Simulation summary

At the WC level, KAsF6 (R-3) shows an atomic volume of 15 Å^3/atom. As measured, KAsF6 (R-3m) has a volume of 14.11 Å³/atom (diffraction). According to rVV10, ordered GaTe0.5Se0.5 (No. 187) has an atomic volume of 29 Å^3/atom. At the MACE-MPA-0 (machine-learned potential) level, cubic double perovskite strontium aluminum tantalate shows an atomic volume of 12 Å^3/atom. According to HSE, FePt3 (No. 123) has an atomic volume of 15 Å^3/atom. Experimentally, FePt3 (Pm-3m) has a volume of 14.42 Å³/atom (diffraction). At the MACE-MPA-0 (machine-learned potential) level, Ba3Ti2O6 (No. 139) shows an atomic volume of 17 Å^3/atom. At the r2SCAN+rVV10 level, AgNi2VS4 (No. 111) shows an atomic volume of 20 Å^3/atom. According to HSE, β-dimagnesium silicide (-1.2% uniaxial strain parallel to [001]) has an atomic volume of 21 Å^3/atom. When unstrained Mg2Si (Fm-3m) is measured, the volume is 21.34 Å³/atom (diffraction). According to rigid-ion Morse (force field), magnesium monoxide (No. 225) (+1% uniaxial strain parallel to [111]) has an atomic volume of 10 Å^3/atom. As measured, unstrained MgO (Fm-3m) has a volume of 9.34 Å³/atom (diffraction).